With DFT (PBEsol), we obtain for rocksalt hafnium(III) nitride a V/N of 11 A^3/atom. In experiments on HfN (Fm-3m), the volume is 11.53 Å³/atom (diffraction).
With DFT (r2SCAN), we obtain for MgZnSi2P4 (#82) (lattice parameters set to CdZnSi2P4 values) an avg. NN distance r_NN of 2.308 Å and an average of the 4 shortest interatomic distances from the Mg site of 2.504 Å.
Calculations on Y4ZnAl3 (P4/mmm) with rev-vdW-DF2 (remark: doubtful: it includes the strain energy of another functional's geometry) yield an enthalpy of formation of -0.5 eV per atom.
Calculations on AlGaSe5 (I-4) (at 2 GPa) with hybrid DFT (HSE06) yield a calculated minimum direct band gap of 2.474 eV.
With r2SCAN+D3(BJ), we obtain for In2TeSe (#187) a frequency of the lowest Γ-point optical mode (negative values denote imaginary frequencies) of 17.06 1/cm.
Calculations on Hf2NbAg (P4/mmm) with r2SCAN-L yield a V/N of 20 A^3/atom.
With DFT (r2SCAN), we obtain for PtCu2Al3 (#65) an enthalpy of formation of -0.5 eV per atom.
With DFT (PBEsol), we obtain for delafossite PdCoO2 (+2.4% shear deformation between [11-20] and [0001]) a λ_ep of 0.053 and a 300 K electron mean free path of 47.61 nm.
With HSE12s, we obtain for Ti2PdAl3 (#166) a net magnetization of 0.5 μ_B/atom.
With hybrid DFT (HSE06), we obtain for L12 Al3Y a calculated E_gap of 0.0 eV.
With rev-vdW-DF2, we obtain for Ni2CuSi (I4/mmm) a V/N of 11 A^3/atom.
With r2SCAN+D3(BJ), we obtain for Tl2Ga2Se3Te (#160) (+0.8% biaxial strain parallel to (0001)) a lattice parameter a of 4.052 Å, a lattice constant c of 49.53 Å, a calculated density of 6.455 g/cc, an avg. NN distance r_NN of 2.611 Å, a minimum first-shell distance around Tl of 2.700 Å and a longest Tl bond length in the first coordination shell of 2.833 Å.
With hybrid DFT (HSE06), we obtain for Cu5Si (P-62m) (-3% uniaxial strain along [11-20]) a V/N of 12 A^3/atom.
With HSE12, we obtain for Mg3TaN3 (#63) (+2% biaxial (100) strain at constant perpendicular cell length) a calculated minimum direct band gap of 0.294 eV.
Calculations on CaMgSe2 (#123) (-1% biaxial strain parallel to (100)) with DFT (r2SCAN) yield a ΔE vs. the undeformed cell of 1.890 meV/atom and a ⟨σ_∥⟩ (tension positive) of -1.258 GPa.
Calculations on HfCuSn (P-6m2) with optB88-vdW yield a V/N of 19 A^3/atom.